| Crystal | Symmetry | Functional | Calculated Eg [eV] | expt. |
|---|---|---|---|---|
| Nb3Ir2SnO | Fd-3m | r2SCAN | 0.00 | - |
| Ag1 Li11 Nb4 O48 Te8 Zr4 | P1, No. 1 | r²SCANh | 2.97 | - |
| Cd1 Mg2 S3 | Fdd2, No. 43 | r2SCAN | 3.08 | - |
| TlRhS2 | R-3m | HSE06 | 0.15 | - |
| Sc2GeS4 | P21/m | r²SCAN+rVV10 | 0.85 | - |
| C1 Ca4 N4 | P2/m, No. 10 | HSE06 | 2.61 | - |
| 9R-SiC | R3m, No. 160 | HSE06+D3 | 3.20 | SiC (4H): band gap 3.2 eV (approximate value) |
| Al3 Ni1 Pt2 | P-3m1, No. 164 | r2SCAN | 0.00 | - |
| Li2Be8C3N2 | R-3m | HSE06 | 2.10 | - |
| CaMn(BO3)2 | R-3 | HSE06 | 3.85 | - |
| Nb1 O5 P1 | Pca2_1, No. 29 | HSE06 | 4.13 | - |
| elpasolite Cs2NaScBr6 | Fm-3m | HSE06 | 4.54 | - |
| Bi4 Cu3 La3 | I-43d, No. 220 | HSE06 | 0.53 | - |
| AgBe2InTe4 | I-42m | HSE06+D3 | 1.58 | - |
| Mo1 S4 Sr1 | C2/m, No. 12 | HSE06 | 1.60 | - |
| Ge2 O3 | R-3c, No. 167 | HSE06 | 3.59 | - |
| Cs1 N12 O6 Ti15 | P-31m, No. 162 | r2SCAN | 0.00 | - |
| B2 N4 Pb2 Sr7 | P4/nmm, No. 129 | r²SCAN+rVV10 | 0.00 | - |
| Ge1 O6 Sn2 | P-42_1m, No. 113 | HSE06 | 2.79 | - |
| Sr2Ru2O7 | Cmc21 | HSE06 | 1.94 | - |
| Ba1 Na1 O6 Sn1 Ta1 | P4_2/mmc, No. 131 | HSE06 | 5.48 | - |
| CaIrO3 | P21/c | r2SCAN | 0.56 | CaIrO3 (post-perovskite, Cmcm): band gap 0.34 eV (resistivity) |
| La3AlC | Imma | r2SCAN | 0.00 | - |
| Br2 Ge2 S2 Zn1 | Pm, No. 6 | HSE06 | 1.60 | - |